* HfSnSe4 in C2/m: GLLB-SC effective mass of electrons 0.63 m_e
* LiPd7 in Fm-3m, neutral V_{Pd} (next to 2 Li and 10 Pd), 32-atom host supercell, Pd-rich regime: WC (remark: doubtful: it includes the strain energy of another functional's geometry) defect formation energy 1.62 eV
* (1 1 1) AuIn2 surface in Fm-3m, film 11.3 angstroms in thickness: DFT-PBE (remark: doubtful: it includes the strain energy of another functional's geometry) surface energy 0.46 J/m²
* (0 1 0) tantalum pentoxide surface in Cmmm, film 6.5 angstroms in thickness: DFT-PBEsol IP 5.64 eV
* (1 1 0) TiRhCoAl surface in P4mm, film 8.5 angstroms in thickness: DFT-PBEsol surface energy 1.86 J/m²
* α-germanium selenide, 2D sheet, layer count 3: HSE06@PBE computed Eg 1.39 eV; vs experiment: GeSe (Pnma): band gap 1.26 eV (nanostructure, 4 layers, diffuse reflectance)
* MgBC in P-6m2, Cl_{B}, dopant: Cl, 12.5%: RPBE average DOS within approximately ±0.4 eV of the Fermi level 0.270 states/eV per atom
* (11-20) NaScSTe surface in R3m, film 6.0 angstroms in thickness: BLYP IP 4.46 eV
* (11-20) ordered Mg0.5Cd0.5S0.5Se0.5 surface in R3m, film 6.2 angstroms in thickness: PBE+D4 IP 5.95 eV
* InGa4As5 in R3m, (11-20) surface, 8.1 Å film: DFT-r2SCAN computed direct band gap 1.546 eV; vs experiment: Ga0.8In0.2As (alloy, F-43m): band gap 1.13 eV (film, 300 K, direct; epitaxial single crystal on (100) GaAs, n = 1e17-1e18 cm-3, electroreflectance)
* Hg2ZnTe3 in C2, neutral Zn_{Hg}, 24-atom supercell, elemental reference states: DFT-PBEsol defect formation energy -0.19 eV
* (11-20) Ca2PI surface in R-3m, film 12.9 angstroms in thickness: AM05 (remark: doubtful: it includes the strain energy of another functional's geometry) surface energy 0.75 J/m²
* orthorhombic TiNiSi in Pnma, (100) surface, 9.1 Å film: DFT (LDA) computed Eg 0.00 eV
* Sc3BIn in R-3m, N_{B}, sublattice concentration 1/7: DFT-r2SCAN substitution energy E_sub -4.17 eV
* WMo3Te8 in P-6m2, Sb substituting for Te (site 2 of 4), 4.17% Sb: rev-vdW-DF2 lattice parameter along the a axis 3.540 Å, length of lattice vector c 27.83 Å, avg. dopant–NN distance (3 neighbors) 2.744 Å, volumetric strain based on volume per atom -0.870 %
* (1 1 0) zinc-blende cadmium selenide surface in F-43m, film 6.6 angstroms in thickness: HSE06@PBE computed direct band gap 2.203 eV; vs experiment: bulk CdSe (zincblende, F-43m): band gap 1.7 eV (300 K)
* 2H-MoS2 in P63/mmc, neutral S vacancy, under +2.4% of biaxial strain in the (0001) plane, 24-atom cell: PBEsol0 computed largest spacing between adjacent energy levels near the Fermi level 1.201 eV, computed electronic gap between occupied and empty levels 1.201 eV
* Cu3Al in P21/m, Zn_{Al}, dopant: Zn, 25%: DFT-PBE average DOS within approximately ±0.4 eV of the Fermi level 0.257 states/eV per atom
* ordered W0.5Mo0.5Se2 in P-6m2, Nb_{Mo}, doped at 1 in 4, biaxially strained by -1.2% in the (0001) plane: DFT (LDA) (remark: doubtful: it includes the strain energy of another functional's geometry) substitution energy E_sub -0.37 eV
* In4Al2As5Sb in Cm, neutral As vacancy (site 4 of 5), 36-atom cell, from the pure elements: revPBE (remark: doubtful: it includes the strain energy of another functional's geometry) defect formation energy 2.13 eV
* (0 1 0) ordered In0.6Al0.2Ga0.2P surface in Cm, film 8.1 angstroms in thickness: r2SCAN+rVV10 surface energy 0.91 J/m²
* Mg2SSe in P3m1, (11-20) surface, 12.5 Å film: HSE06@PBE electron affinity (EA) 3.08 eV
* Nb4TaVC2N4 in Cm: MACE-MPA-0 (machine-learned potential) transverse elastic wave velocity in the polycrystal 3.741 km/s, Debye temperature ΘD from the average sound velocity 565.1 K
* TiSnSe2Te2 in Pm: rev-vdW-DF2 average volume per atom 27.1 A^3/atom
* AgTaS3 in Cmcm: DFT-PBE (remark: doubtful) average DOS within approximately ±0.2 eV of the Fermi level 0.031 states/eV per atom
* ordered Sn0.5Ge0.5Se2 in P2/m, 2D sheet, 1-layer: optB86b-vdW electron affinity (EA) 5.66 eV
* MgLaAuAl in F-43m: revPBE wavenumber of the lowest-lying optical phonon at the Brillouin zone centre (negative if imaginary) 76.38 cm⁻¹
* AlCu in R-3m, (11-20) surface, 8.2 Å film: DFT-PBEsol surface energy 1.36 J/m²
* GeSi3O8 in Cmmm, neutral Li interstitial, 24-atom cell, from the pure elements: AM05 (remark: doubtful: it includes the strain energy of another functional's geometry) defect formation energy 2.27 eV
* AlNO4 in I-4: DFT-PBE lattice parameter along the a axis 4.576 Å, length of lattice vector c 6.502 Å, theoretical density 2.561 g cm⁻³, ⟨dNN⟩ 1.451 Å, minimum atomic pair distance r_min 1.383 Å
* high-temperature clinoenstatite (MgSiO3) in C2/c, (001) surface, 9.8 Å film: HSE06@PBE electron affinity (EA) 2.54 eV
* Ga3Se2S, 2D sheet: SCAN (remark: doubtful: it includes the strain energy of another functional's geometry) E_mix (reference: GaSe and GaS sheets of the same type) 1.371 meV per atom